tetragonal Al₂GaTa (I4/mmm, tetragonal) / DFT (PBEsol) / cell volume per atom: 15.5 Å^3/atom
cubic Ru₃ZrC (Pm-3m, cubic) / DFT (r2SCAN) / cell volume per atom: 13.5 Å^3/atom
orthorhombic CuTe / rev-vdW-DF2 / cell volume per atom: 22.7 Å^3/atom [measured: volume = 22.45 Å³/atom (diffraction)]
B2P2O7F2 (P-3) / DFT (r2SCAN) / cell volume per atom: 10.8 Å^3/atom